Pt10PbSi in Pmmm by PET-MAD-S 1.6 (machine-learned potential) (remark: without LO-TO splitting) → highest Γ-point phonon frequency 207 cm⁻¹
RhCu in Pm-3m by PBEsol → C12 213.3 GPa, C44 143.5 GPa, largest single-site spin moment (m_max) 0.675 μB, ν_H 0.393
CuAgGeS3 in Cm by PBEsol → a-axis lattice constant 12.59 Å, b-axis length 3.787 Å, length of lattice vector c 5.494 Å, density 4.786 g/cm^3, average distance from each atom to its closest neighbor 2.270 Å, β (conventional cell) 115.6 °
AlB2-type TaB2 by TPSS → D(E) averaged from about 0.2 eV below to about 0.2 eV above E_F 0.339 states/eV per atom, mean magnitude of the group velocity on the Fermi surface 8.713 10⁵ m/s
Sr2AuBiO6 in C2/m by MACE-MPA-0 (machine-learned potential) → lowest zone-center optical phonon frequency (negative if imaginary) 64.51 cm⁻¹
V2W5 in C2/m by mBEEF → calculated band gap 0.0 eV
gallium selenide (GaSe) in F-43m by r²SCAN-L → E_f -0.2 eV per atom [experiment: GaSe (phase not stated): formation enthalpy = -38 kcal/mol (298 K)]
lithium chromium bromide (Li2CrBr4) in C2/m by Hartree-Fock → calculated band gap 12.6 eV
C6H8As2O4S in P21/m by HSE06+D3 (remark: doubtful: two programs disagree under rVV10) → a-axis lattice constant 7.428 Å, b-axis length 6.653 Å
strontium oxide (SrO3) in P-421m by PBEsol → compression modulus 80 GPa
tantalum iridium germanide (TaIrGe) in P-42m by r2SCAN → density 13.51 g/cm^3, average distance from each atom to its closest neighbor 2.599 Å, a-axis lattice constant 6.118 Å, length of lattice vector c 5.858 Å
LiAgCrO4 in I-4, +3.6% uniaxial strain along [001], other dimensions held by PBEsol → calculated minimum direct band gap 1.734 eV
titanium ruthenium oxide (TiRuO3) in R3c by r²SCAN+rVV10 (remark: doubtful: it includes the strain energy of another functional's geometry) → E_f -2.3 eV per atom
Hf2Fe2Ir2TlGa in P-4m2 by r2SCAN → D(E) averaged from about 0.4 eV below to about 0.4 eV above E_F 0.403 states/eV per atom
Cu5Zn4Ga in P4/mmm, on the lattice of Cu5Zn4Sn by r²SCAN+SOC → D(E) averaged from about 0.2 eV below to about 0.2 eV above E_F 0.246 states/eV per atom
GdZn2SiGe in P4/nmm by LDA → D(E) averaged from about 0.4 eV below to about 0.4 eV above E_F 0.729 states/eV per atom, DOS spin polarization near E_F -54.00 %, largest single-site spin moment (m_max) 6.849 μB
Al in R-3m by HSE12s → V/N 16 Å³/atom [experiment: Al (Fm-3m): volume = 16.60 Å³/atom (diffraction)]
SiI3F in Pnma, at 4.5 GPa by rVV10 (remark: doubtful) → hole conductivity effective mass (directional harmonic mean) 0.721 m₀
Pu2O2S in P-3m1, ε_[0001] = +0.8%, uniaxial by r2SCAN → magnetic moment 2.0 μB per atom
NaSbS2 in C2/m, (001) plane strained biaxially by -1.5% by PBEsol → average in-plane stress (σ_xx + σ_yy)/2 (tensile > 0) -1.701 GPa
Mg2HgS2Te in Cm by PBEsol → density 4.605 g/cm^3, average distance from each atom to its closest neighbor 2.515 Å, a-axis lattice constant 13.99 Å, b-axis length 4.243 Å, length of lattice vector c 5.905 Å, β (conventional cell) 114.8 °
YbH4As2 in I41/amd by HSE06 → electron effective mass m* 0.46 m₀
strontium silver zinc phosphide (Sr3Ag2Zn2P4) in P-3m1 by PET-OMat-S (machine-learned potential) → lowest zone-center optical phonon frequency (negative if imaginary) 47.56 cm⁻¹
YNi2Zn in Pmma, +2.4% shear strain between [100] and [001] by PET-OMat-S (machine-learned potential) → energy relative to the unstrained structure 0.510 meV/atom, shear stress 0.431 GPa